1. SnH$_3$BrClF (#62): r2SCAN+D3(BJ) volume 21.2 Å³ per atom
2. beta-tantalum heminitride: r2SCAN meta-GGA volume 13.3 Å³ per atom
3. Re4Se3Te5 (Cm): rev-vdW-DF2 volume 23.3 Å³ per atom
4. Zr2TiSn2Se10 (P3m1), -2.4% uniaxial strain along [1-100]: PET-MAD-S 1.6+D3(BJ) (machine-learned potential) volume 24.7 Å³ per atom
5. W2IrRh3Al2 (Cmcm): r2SCAN meta-GGA volume 13.9 Å³ per atom
6. Ta$_6$VZr$_3$Si$_8$ (#1): DFT (PBEsol) volume 15.9 Å³ per atom
7. SnHgLi$_2$S$_2$Te$_2$ (#1): r2SCAN meta-GGA volume 28.4 Å³ per atom
8. AgZnPO4 (I-4): SevenNet-0 (machine-learned potential) volume 14.3 Å³ per atom [experimental value: AgZnPO4 (P21/c): volume 14.08 Å³/atom (296 K, diffraction)]